Calculated properties

- GaP (gallium monophosphide), Ca on the Ga site (Ca_Ga), 1 in 16: hybrid DFT (HSE06) calculated widest band gap in the vicinity of the Fermi level 2.215 eV, calculated HOMO-LUMO energy gap ΔEHL 0.000 eV [observed: GaP (F-43m): band gap = 2.24 eV (p-type)]
- monoclinic MgCdSSe (space group Cm, #8), neutral native Cd interstitial (Cd_i), 36-atom cell: r2SCANh (remark: doubtful) calculated widest band gap in the vicinity of the Fermi level 1.392 eV
- stannite Cu2ZnGeS4 (space group I-42m), Ag substituting for Ge, 1 in 4: hybrid DFT (HSE06) calculated widest band gap in the vicinity of the Fermi level 1.198 eV, calculated HOMO-LUMO energy gap ΔEHL 0.000 eV [observed: undoped Cu2ZnGeS4 (stannite, I-42m): band gap = 2.25 eV (300 K, direct)]
- triclinic MgMo3S4 (space group P-1, #2), Sb on the S site (Sb_S) (site 3 of 4), 1 in 16: TASK calculated widest band gap in the vicinity of the Fermi level 1.271 eV, calculated HOMO-LUMO energy gap ΔEHL 0.000 eV
- Zn3Ta2O8 (space group C2/c), P substituting for O (site 4 of 4), 1 in 16: HISS calculated widest band gap in the vicinity of the Fermi level 2.763 eV, calculated HOMO-LUMO energy gap ΔEHL 2.763 eV, net spin magnetization integrated over the cell 1 Bohr magnetons, maximum site-projected spin moment 0.456 Bohr magnetons [observed: undoped Zn3Ta2O8 (C2/c): band gap = 4.5 eV (powder, UV-Vis diffuse reflectance)]
- pyrite-type magnesium dioxide: DFT (LDA) calculated widest band gap in the vicinity of the Fermi level 3.762 eV, calculated HOMO-LUMO energy gap ΔEHL 3.762 eV [observed: MgO2 (Pa-3): optical gap = 4.41 eV (nanostructure, UV-Vis absorption)]
- monoclinic Sr2CuB2O6 (space group P21/c, #14), neutral Cu-on-Sr antisite (Cu_Sr), 44-atom cell: LDA+U (remark: doubtful) calculated widest band gap in the vicinity of the Fermi level 1.580 eV, calculated HOMO-LUMO energy gap ΔEHL 0.365 eV
- monoclinic Cd2Zn3STe4 (space group Cm, #8), neutral S monovacancy (V_S), 40-atom cell: hybrid DFT (HSE06) calculated widest band gap in the vicinity of the Fermi level 1.788 eV, calculated HOMO-LUMO energy gap ΔEHL 1.788 eV
- rhombohedral RbScTe2 (space group R3m, #160), neutral Rb monovacancy (V_Rb), 28-atom cell: hybrid DFT (HSE06) calculated widest band gap in the vicinity of the Fermi level 1.721 eV, calculated HOMO-LUMO energy gap ΔEHL 0.000 eV
- cadmium germanium diphosphide chalcopyrite, Bi on the Ge site (Bi_Ge), 1 in 10: PBEsol0 (remark: doubtful) calculated widest band gap in the vicinity of the Fermi level 0.999 eV [observed: undoped CdGeP2 (I-42d): band gap = 1.8 eV (0 K)]
- Cu2RbCs3As2 (space group Pm), potassium incorporated on the rubidium sublattice, 1 in 4: DFT (r2SCAN) calculated widest band gap in the vicinity of the Fermi level 1.073 eV, calculated HOMO-LUMO energy gap ΔEHL 1.073 eV
- GaPO2S2 (space group P1): RS-DDH calculated widest band gap in the vicinity of the Fermi level 5.228 eV, calculated HOMO-LUMO energy gap ΔEHL 5.228 eV
- ThFe4P12 (space group Im-3): DFT (r2SCAN) calculated widest band gap in the vicinity of the Fermi level 0.782 eV, calculated HOMO-LUMO energy gap ΔEHL 0.782 eV
- AgCu2PS4 (space group Pmn21), Mn substituting for P, 1 in 4: r2SCAN+rVV10 calculated widest band gap in the vicinity of the Fermi level 0.676 eV, calculated HOMO-LUMO energy gap ΔEHL 0.106 eV
- monoclinic SnGeSe3 (space group P21/c, #14), neutral Ge monovacancy (V_Ge), 40-atom cell: DFT (LDA) calculated widest band gap in the vicinity of the Fermi level 0.507 eV, calculated HOMO-LUMO energy gap ΔEHL 0.507 eV
- monoclinic Ag2PdO2 (space group C2/m, #12), neutral O monovacancy (V_O), 35-atom cell: r2SCAN+D3(BJ) calculated widest band gap in the vicinity of the Fermi level 0.716 eV, calculated HOMO-LUMO energy gap ΔEHL 0.716 eV
- tetragonal Al2Se3 (dialuminum triselenide) (space group I41md, #109): PBEsol+D3(BJ) calculated widest band gap in the vicinity of the Fermi level 2.489 eV, calculated HOMO-LUMO energy gap ΔEHL 2.489 eV [observed: Al2Se3 (α): band gap = 3.1 eV]
- ZrTi3O8 (space group P-4m2): optPBE-vdW calculated widest band gap in the vicinity of the Fermi level 2.098 eV, calculated HOMO-LUMO energy gap ΔEHL 2.098 eV
- orthorhombic LiBC2O4F2 (space group Cmcm, #63): B3PW91 calculated widest band gap in the vicinity of the Fermi level 5.982 eV, calculated HOMO-LUMO energy gap ΔEHL 5.982 eV
- trigonal Mg4Sn3Ge3O16 (space group P3m1, #156), neutral Mg monovacancy (V_Mg) (site 2 of 4), 26-atom cell: DFT (LDA) calculated widest band gap in the vicinity of the Fermi level 2.061 eV, calculated HOMO-LUMO energy gap ΔEHL 0.000 eV
- thortveitite-type scandium digermanate, P on the O site (P_O) (site 2 of 3), 1 in 21: hybrid DFT (HSE06) calculated widest band gap in the vicinity of the Fermi level 2.075 eV, calculated HOMO-LUMO energy gap ΔEHL 2.075 eV, net spin magnetization integrated over the cell 1 Bohr magnetons, maximum site-projected spin moment 0.393 Bohr magnetons
- monoclinic Ga3Al4P6As (space group Cm, #8): TASK calculated widest band gap in the vicinity of the Fermi level 2.408 eV, calculated HOMO-LUMO energy gap ΔEHL 2.408 eV
- CaB2N3H13 (space group P21/c): DD-PBE0 calculated widest band gap in the vicinity of the Fermi level 7.962 eV, calculated HOMO-LUMO energy gap ΔEHL 7.962 eV
- rhombohedral Na2LiIrCl6 (space group R3, #146): hybrid DFT (HSE06) calculated widest band gap in the vicinity of the Fermi level 3.869 eV, calculated HOMO-LUMO energy gap ΔEHL 3.869 eV
- cubic NaBaCoH6 (space group F-43m, #216), Ca on the Ba site (Ca_Ba), 1 in 4: DD-r2SCANH calculated widest band gap in the vicinity of the Fermi level 5.845 eV, calculated HOMO-LUMO energy gap ΔEHL 5.845 eV
- triclinic In4Al3P6As (space group P1, #1): hybrid DFT (HSE06) calculated widest band gap in the vicinity of the Fermi level 1.989 eV, calculated HOMO-LUMO energy gap ΔEHL 1.989 eV
- tetragonal HfSnO4 (space group I-4m2, #119), Nb on the Hf site (Nb_Hf), 1 in 5: GAM calculated widest band gap in the vicinity of the Fermi level 2.693 eV, calculated HOMO-LUMO energy gap ΔEHL 0.000 eV
- orthorhombic RbCO2 (space group Pbam, #55), neutral He interstitial defect (He_i), 32-atom cell: hybrid DFT (HSE06) calculated widest band gap in the vicinity of the Fermi level 4.762 eV, calculated HOMO-LUMO energy gap ΔEHL 4.762 eV
- kesterite-type Cu2ZnGeTe4, Na on the Cu site (Na_Cu) (site 2 of 2), 1 in 8: hybrid DFT (HSE06) (remark: doubtful) calculated widest band gap in the vicinity of the Fermi level 0.835 eV
- BaAg2SiSe4 (space group I-42m), Cd substituting for Ag, 25% Cd: hybrid DFT (HSE06) calculated widest band gap in the vicinity of the Fermi level 0.654 eV, calculated HOMO-LUMO energy gap ΔEHL 0.000 eV [observed: undoped BaAg2SiSe4 (tetragonal, I-42m): band gap = 1.83 eV]
- monoclinic ScVO4 (scandium orthovanadate) (space group C2/c, #15), Ti on the Sc site (Ti_Sc), 1 in 4: DFT (r2SCAN) calculated widest band gap in the vicinity of the Fermi level 1.669 eV, calculated HOMO-LUMO energy gap ΔEHL 0.191 eV [observed: undoped ScVO4 (I41/amd): optical gap = 3.49 eV (77 K, lowest band of the luminescence excitation spectrum)]
- CdP2 (space group Pna21), Au substituting for Cd, 25% Au: LAK calculated widest band gap in the vicinity of the Fermi level 1.471 eV, calculated HOMO-LUMO energy gap ΔEHL 0.000 eV [observed: undoped CdP2 (phase not stated): band gap = 2.02 eV]